- CuGaGeS4 (I-4): DFT-HSE06 theoretical least direct gap 2.88 eV
- 9R-BaRuO3 (R-3m): DFT-PBE volume 14.1 Å³/atom; vs experiment: volume = 13.78 Å³/atom (diffraction)
- orthorhombic molybdenum nickel boride: DFT-r2SCAN volume 10.2 Å³/atom; vs experiment: volume = 10.23 Å³/atom (diffraction)
- NaLi3Au2Bi2 (Pm): DFT-HSE06 band gap by HSE06 0.06 eV
- Na3AgO (Pm-3m): DFT-r2SCAN formation energy -0.72 eV/atom
- AuIn3Bi (P4/nmm): DFT-r2SCAN formation energy -0.18 eV/atom
- TaNiBe (Imma): DFT-r2SCAN net magnetic moment 0.28 μB/atom
- YMn6Ge2 (I4/mmm): r2SCAN+rVV10 density 6.29 g/cm³, energy above competing phases 21 meV/atom, cohesive energy 4.01 eV/atom, states at Fermi level 0.54 per eV per atom
- MgTe (Pnnm): r2SCAN+rVV10 theoretical least direct gap 3.01 eV; vs experiment: MgTe (F-43m): band gap = 3.6 eV
- rhombohedral LaNiO3: DFT-r2SCAN shear modulus 80 GPa, Young's modulus 210 GPa
- RuVO4 (Cc), double counting: following, kelvin: 600: PBEsol+DMFT at 600 K magnetic ions' share of the states at the poorer edge of the gap by DMFT, taken as 0 if there is no gap or a wide band sets it 0.0 %
- vanadium monoxide (Pmmn), double counting: following, kelvin: 600: PBEsol+DMFT at 600 K magnetic ions' share of the states at the poorer edge of the gap by DMFT, taken as 0 if there is no gap or a wide band sets it 91 %
- B2 cesium hydride: DFT-r2SCAN density 4.01 g/cm³, energy above competing phases 15 meV/atom, cohesive energy 1.75 eV/atom; vs experiment: CsH (Fm-3m): density = 3410 kg/m³ (298 K), cohesive energy = 82 kcal/mol
- MoBeSi (P4/nmm): DFT-PBE volume 12.3 Å³/atom
- Rb3TeBr (R3c): r2SCAN+rVV10 formation energy -1.42 eV/atom
- Sr2BN2Br (R-3m): r2SCAN+rVV10 volume 21.4 Å³/atom
- CeNb2O6 (Pnma): r2SCAN+U volume 13.0 Å³/atom
- NaCrO(SO4) (C2/c): r2SCAN+U theoretical band gap 1.56 eV
- TiCuBe (Imma): DFT-r2SCAN volume 12.2 Å³/atom
- ditellurium chloride (Pnma): DFT-r2SCAN net magnetic moment 0.00 μB/atom
- SiHTe (R-3): DFT-r2SCAN net magnetic moment 0.00 μB/atom
- Mo6Fe7 (R-3m): DFT-PBE net magnetic moment 0.17 μB/atom
- CaEuSc2O5 (Cmcm): DFT-r2SCAN formation energy -3.52 eV/atom
- Li6ZnGe2 (P3m1): DFT-r2SCAN volume 14.7 Å³/atom